Simulation summary

When unstrained CrB2 (P6/mmm) is measured, the volume is 7.82 Å³/atom (diffraction). According to r²SCAN, AlB2-type chromium diboride (biaxial ε∥ = +3%, (0001) plane) (remark: doubtful) has a volume of 8.2 Å³/atom.
At the GGA-PBEsol level, Pd8SeS in P-4 (+0.8% strain applied along the [100] axis) shows a volume of 14.9 Å³/atom.
At the AM05 level, MgZnSeTe in R3m shows a volume of 28.2 Å³/atom.
At the DFT-LDA level, Y3SnN in Pm-3m shows a volume of 20.8 Å³/atom.
According to PET-MAD-S 1.6 (machine-learned potential), PtAu4Li4 in I4/mmm has a volume of 15.5 Å³/atom.
At the HSE level, Mn2Fe3Pt2Ni in Pmm2 (at a pressure of 9 GPa) (remark: not the ground state; doubtful: it relaxed to a cell whose proportions differ from the given one's by over 8%) shows a volume of 13.4 Å³/atom.
At the rVV10 level, XeN2O4F2 in P-1 shows a volume of 15.7 Å³/atom.
At the r²SCAN level, Na3LuCl6 in R-3 shows a volume of 25.8 Å³/atom.
According to OFR2, InAl2C in P63/mmc (at a pressure of 2 GPa) has a volume of 14.5 Å³/atom.
In the lab, TaCo2 (Fd-3m) shows a volume of 12.59 Å³/atom (diffraction). At the OFR2 level, TaCo2 in Fd-3m (AFM stacking of FM (001) layers) shows a volume of 12.2 Å³/atom.
According to HSE12s, ScAuIn in P-62m has a volume of 20.5 Å³/atom.
According to GGA-PBEsol, AgCuPS4 in I-4 (biaxial ε∥ = -0.75%, (001) plane) has a volume of 20.7 Å³/atom.
At the GGA-PBEsol level, Cd2LaRh in Cmcm (+1% strain applied along the [010] axis) shows a volume of 21.9 Å³/atom.
At the r²SCAN-L level, LaO2 in Fm-3m shows a volume of 15.7 Å³/atom.
According to r²SCAN, CrRu3 in Pm-3m has a volume of 13.1 Å³/atom.
At the HISS level, Ta3Co4Ge2Si2 in Immm shows a volume of 12.8 Å³/atom.
At the GGA-PBEsol level, CrPd2Ag in P4/mmm (at 4 GPa) shows a volume of 14.4 Å³/atom.
According to PET-MAD-S 1.6 (machine-learned potential), IrPd2Ge4 in P-1 (-1% uniaxial strain along [001]) has a volume of 16.9 Å³/atom.
At the HSE12 level, Ti2Ge in I4/mcm shows a volume of 15.9 Å³/atom.
At the vdW-DF-cx level, Zr4LiC2Bi in P-6m2 shows a volume of 18.7 Å³/atom.
According to MS1, CsYCdCl6 in P312 has a volume of 36.2 Å³/atom.
At the r²SCAN level, Ta2NbSiC4 in P3m1 shows a volume of 13.1 Å³/atom.
According to r²SCAN, Ba2TlNbO6 in C2/m has a volume of 15.0 Å³/atom.
In the lab, GeSe (Pnma) shows a volume of 22.57 Å³/atom (diffraction). At the DFT-LDA level, GeSe in F-43m shows a volume of 29.1 Å³/atom.
According to HSE06+D3, SiSeS in Pbcm (Pbcm-ordered, unlike-pair fraction 33%) has a volume of 28.0 Å³/atom.
At the r²SCAN level, ZnSnO2 in Pmmn shows a volume of 14.2 Å³/atom.
According to SevenNet-l3i5 (machine-learned potential), YGa2Sb in P4/mmm has a volume of 22.8 Å³/atom.
According to Tersoff (force field), GeSi5 in P2/c (biaxial ε∥ = +1%, (001) plane) has a volume of 20.6 Å³/atom.
At the r²SCAN level, ZnCuMo2O8 in P-1 (at a pressure of 8 GPa) shows a volume of 10.5 Å³/atom.
At the GGA-PBEsol level, MgMnZn2N in P4/mmm (remark: not the ground state) shows a volume of 13.7 Å³/atom.
When SbSBr (Pnma) is measured, the volume is 26.18 Å³/atom (diffraction). At the MACE-MPA-0+D3(BJ) (machine-learned potential) level, antimony sulfobromide in P3m1 shows a volume of 28.3 Å³/atom.
According to PET-OMat-S (machine-learned potential), CrTi2SiC4 in P3m1 has a volume of 11.9 Å³/atom.